{"compound": "orthorhombic Ca2Si", "space_group": "Pnma", "system": "(001) surface", "method": "r²SCAN+rVV10", "ionization energy [eV]": 2.71}
{"compound": "orthorhombic BeCd2Te3", "space_group": "Imm2", "method": "r2SCAN meta-GGA", "volume [Å³/atom]": 30.5}
{"compound": "TbCuS2", "space_group": "P21/c", "method": "r2SCAN meta-GGA", "mean surface energy of the equilibrium shape [J/m²]": 0.61, "share of the equilibrium shape on its main form of face [%]": 35, "flatness of the equilibrium shape": 1.23, "elongation of the equilibrium shape": 1.06, "sphericity of the equilibrium shape": 0.89, "formation energy of a 5 nm particle [eV per atom]": -1.524}
{"compound": "cubic BN doped with silicon to a concentration of 10^18.5 cm⁻³ and grown at 1100 °C and anion share 0", "method": "VASP (PBEsol)", "remark": "an upper limit", "log10 of the holes per cm³": 0.0000}
{"compound": "rhombohedral Mg2NaKCl6", "space_group": "R3", "method": "HSE06 hybrid DFT", "calculated least direct gap [eV]": 6.32}
{"compound": "triclinic TaBiO4", "experimental value": "band gap = 3.06 eV (powder, UV-vis diffuse reflectance)", "method": "DD-r²SCANH with spin-orbit coupling", "calculated band gap [eV]": 4.30}
{"compound": "Si: silicon with 2 P added and 1 Si removed, structure a78e8b", "method": "Our DFT code (PBEsol)", "energy from the start [eV]": -0.47}
{"compound": "triclinic Hf2Br6Cl", "space_group": "P-1", "method": "vdW-DF-cx", "density [g/cm³]": 5.30}
{"compound": "HfN on ten monolayers of aluminum nitride on GaN strained by −2%, with indium in plane 2 of the channel", "method": "Our DFT code (LDA)", "remark": "planes in order from the GaN", "sheet density [10¹²/cm²]": 39.1, "mean barrier height [eV]": 1.57, "least buckling of a nitride plane [Å]": 0.57, "depth of the electron gas [Å]": 3.40, "subband splitting [eV]": 1.10}
{"compound": "Pb2TeI2", "space_group": "P-3m1", "system": "(0001) surface", "method": "r²SCAN+rVV10", "ionization energy [eV]": 6.13}
{"compound": "orthorhombic Au4Ca3(101) surface", "space_group": "Immm", "method": "DFT (PBE)", "surface energy [J/m2]": 0.59}
{"compound": "SnSe, doped with 10^20.2 cm⁻³ Tl, grown at 500 °C with anion share 1", "method": "VASP (PBEsol with hybrid band edges)", "remark": "in holes, at the solubility limit", "log10 of the doping limit per cm³": 20.43}
{"compound": "silicon with zinc and phosphorus concentrations of 10^16.9 and 10^16 cm⁻³ respectively, grown at 1100 °C under a hydrogen partial pressure of 10^−2 bar and post-annealed at 675 °C", "method": "VASP (PBEsol with hybrid band edges)", "remark": "in holes, at the solubility limit", "log10 of the doping limit per cm³": 16.45}
{"compound": "GaAs containing 1×10¹⁴ Ge atoms/cm³ and strained by +0.3%", "method": "effective-mass theory with HSE06 parameters and dopant level", "remark": "the next with an even envelope", "splitting to the next level [meV]": 13.0}
{"compound": "pseudobrookite TiGa2O5", "method": "r2SCAN meta-GGA", "calculated least direct gap [eV]": 3.48}
{"compound": "trigonal BaSi2", "system": "no spin", "experimental value": "BaSi2 (Pnma): band gap = 1.3 eV", "method": "r²SCAN+rVV10", "calculated band gap [eV]": 0.00}
{"compound": "demicheleite-(I) (BiSI)", "space_group": "Pnma", "system": "(201) surface", "method": "r²SCAN+rVV10", "surface energy [J/m2]": 0.25}
{"compound": "hexagonal Ga6Y2Ba(0001) surface", "space_group": "P6/mmm", "method": "DFT (PBE)", "surface energy [J/m2]": 0.79}
{"compound": "CaPb3", "space_group": "Pm-3m", "method": "r²SCAN+rVV10", "density [g/cm³]": 9.46, "cohesive energy [eV/atom]": 3.29, "states at Fermi level [per eV per atom]": 0.25}
{"compound": "fcc Au", "method": "PBE surface energies in the Wulff construction", "share of the leading facets [%]": 60.6}
{"compound": "TlSi2P2", "space_group": "C2/m", "method": "r²SCAN+rVV10", "density [g/cm³]": 4.86, "energy above competing phases [meV/atom]": 18, "cohesive energy [eV/atom]": 3.94}
{"compound": "Heusler BiPd2Y(110) surface", "method": "r2SCAN meta-GGA", "work function [eV]": 3.74}
{"compound": "orthorhombic Sn2Al5Zr3", "space_group": "Cmmm", "method": "r2SCAN meta-GGA", "net magnetic moment [μB/atom]": 0.00}
{"compound": "monoclinic Cu2AgCsS2", "space_group": "C2/m", "method": "r²SCAN+rVV10", "density [g/cm³]": 4.38, "energy above competing phases [meV/atom]": 42, "cohesive energy [eV/atom]": 3.62}
{"compound": "monoclinic Cu2Pb3Si2S8", "space_group": "C2", "method": "r²SCAN+rVV10, averaged at 300 K", "mean hole mass [mₑ]": 2.08}
{"compound": "hexagonal ZnBaSi", "space_group": "P63/mmc", "experimental value": "volume = 26.90 Å³/atom (diffraction)", "method": "r2SCAN meta-GGA", "volume [Å³/atom]": 26.9}
{"compound": "cubic Th8S7(100) surface", "space_group": "Fm-3m", "method": "DFT (PBE)", "surface energy [J/m2]": 0.86}
{"compound": "Cu2(fumarate)(fumarate)(difluoropyrazine)", "method": "Our DFT code (rVV10)", "binding of CF4 [kJ/mol]": 27.6, "binding of NF3 [kJ/mol]": 24.2, "density [g/cm³]": 0.992, "largest sphere that passes [Å]": 5.3}
{"compound": "trigonal Ni31Ge6Si6", "space_group": "P321", "method": "r2SCAN meta-GGA", "density [g/cm³]": 8.51, "cohesive energy [eV/atom]": 4.89, "states at Fermi level [per eV per atom]": 0.615}
{"compound": "Ca2(PO4)I", "space_group": "P21/c", "method": "r2SCAN meta-GGA", "volume [Å³/atom]": 17.9}
{"compound": "portlandite (CaO2H2)", "experimental value": "density = 2.24 g/cm³ (293 K), cohesive energy = 2097.9 kJ/mol (298.15 K, enthalpy of atomisation at 298 K)", "method": "r²SCAN+rVV10", "density [g/cm³]": 2.34, "energy above competing phases [meV/atom]": -40, "cohesive energy [eV/atom]": 4.57}
{"compound": "GaAs:Zn (N_Zn = 10^20.3 cm⁻³, T_growth = 900 °C, anion share = 0.3)", "method": "VASP (PBEsol with hybrid band edges)", "log10 of the holes per cm³": 20.03, "log10 of the solubility per cm³": 19.82, "supersaturation [eV]": 0.150}